{"formula": "K2CdHgCl6", "sg": "P4/mmm", "xc": "SevenNet-l3i5 (machine-learned potential)", "volume [Å³/atom]": 30}
{"formula": "Li3In2 intermetallic", "sg": "R-3m, no. 166", "xc": "PW91", "density of states within about 0.2 eV of the Fermi level [states/eV per atom]": 0.211}
{"formula": "zirconium bromide (ZrBr2)", "case": "sheet", "xc": "DFT (r2SCAN)", "calculated smallest direct gap [eV]": 0.777}
{"formula": "Sn", "sg": "P6/mmm", "measured": "Sn (β, I41/amd): bulk modulus 55.081 GPa (isothermal)", "xc": "PET-OMAD-S (machine-learned potential)", "bulk modulus [GPa]": 55}
{"formula": "YScAl2N4", "sg": "Pmm2", "case": "-2.25% biaxial strain in the (100) plane", "xc": "LAK", "electron effective mass [m_e]": 0.39}
{"formula": "Fe3AlB", "sg": "Pm-3m", "xc": "DFT (PBEsol)", "elastic constant C44 [GPa]": 74.67, "largest spin moment on one atom [μB]": 1.359}
{"formula": "HfRh3 intermetallic", "sg": "Pm-3m, no. 221", "case": "at 5 GPa", "measured": "HfRh3 (Pm-3m) at ambient pressure: volume 14.96 Å³/atom (diffraction)", "xc": "DFT (PBEsol)", "volume [Å³/atom]": 14}
{"formula": "HfVN2", "sg": "P-6m2", "xc": "DFT (PBEsol)", "density of states within about 0.2 eV of the Fermi level [states/eV per atom]": 0.433, "mean Fermi velocity [10⁵ m/s]": 3.337}
{"formula": "ordered Hf0.5Zr0.5N", "sg": "P-6m2, no. 187", "xc": "SCAN", "calculated band gap [eV]": 0.0}
{"formula": "lead barium zirconium oxide (PbBaZr2O6)", "sg": "P4/mmm, no. 123", "xc": "hybrid DFT (HSE06)", "calculated smallest direct gap [eV]": 4.822}
{"formula": "ZnIn4SiN6", "sg": "Cm, no. 8", "xc": "HSE06+D3(BJ)", "calculated band gap [eV]": 1.1}
{"formula": "rock-salt ZrN", "sg": "Fm-3m", "case": "+3% uniaxial strain along [001]", "measured": "unstrained ZrN (Fm-3m): volume 11.99 Å³/atom (diffraction)", "xc": "PW91", "volume [Å³/atom]": 12}